Calculated properties

* YAl3C3 (space group P63/mmc, #194), zinc at the aluminum position (3-fold site), 1 out of 24: PET-OMAD-S (machine-learned potential) ΔE_sub 1.98 eV
* Co3Zn2Ge2, (0001)-oriented film, ≈13-Å-thick layer with the outermost Zn substituted by Hg, indices in the ordered crystal's lattice basis: r²SCAN density of states within about 0.2 eV of the Fermi energy 0.654 states/eV per atom
* Fr2Se, (110)-oriented film, thickness of about 15 Å, with substitution of the outermost Fr by K: GGA-PBEsol nearest-neighbor distance averaged over all atoms 3.463 angstrom, distance between the outermost atomic planes 11.20 angstrom, nearest-neighbor distance between a substituted site and the rest of the film 3.359 angstrom
* BaV2F6(10-11) surface (space group P-31m, #162), 14.3 Å thick: HSE (remark: not the ground state) surface energy σ 0.50 J m⁻²
* Hg2Zn4SeTe5 (space group P3m1, #156), neutral tellurium monovacancy (site 3 of 5), supercell size: 36 atoms: GGA-PBEsol (remark: doubtful: the cell, or its vacuum, may be too small for this result) total spin moment per cell 0.186 Bohr magnetons, largest local magnetic moment (spin contribution) 0.034 Bohr magnetons
* TaAs2 (space group C2/m), neutral Ta-on-As antisite (5-fold site), 36-atom cell, As-rich: r2SCAN+D3(BJ)-ATM E_form 4.97 eV
* Cs2CaCd2S4(010) surface (space group C2/m, #12), 6.3 Å thick: HSE12 (remark: doubtful: the cell's symmetry or starting geometry may have kept it from a lower structure) CBM depth below vacuum 2.21 eV
* Ti4Ir2Co (space group R-3m, #166): vdW-DF2 magnetization M 0.09 Bohr magnetons per atom
* Nb14WFe (space group P4/mmm, #123), neutral niobium monovacancy (site 4 of 5), supercell size: 32 atoms: HSE (remark: doubtful) total spin moment per cell 2.156 Bohr magnetons
* PtNiAl3 (space group P3m1, #156), cobalt at the platinum position, 1 out of 6: r²SCAN unit cell dimension a 4.094 angstrom, lattice parameter c 5.011 angstrom, doped-site bond distance d_avg, averaged over the 11 nearest neighbours 2.544 angstrom, volumetric strain based on volume per atom -1.487 %
* pentatitanium trisilicide (space group I4/mcm, #140), germanium at the silicon position (10-fold site), 1 out of 12: vdW-DF3-opt1 density of states within about 0.4 eV of the Fermi energy 1.069 states/eV per atom
* MnCuO2 (space group I4122, #98): HSE atomic volume 11.7 Å^3/atom; vs expt.: MnCuO2 (C2/m): volume 11.38 Å³/atom (diffraction)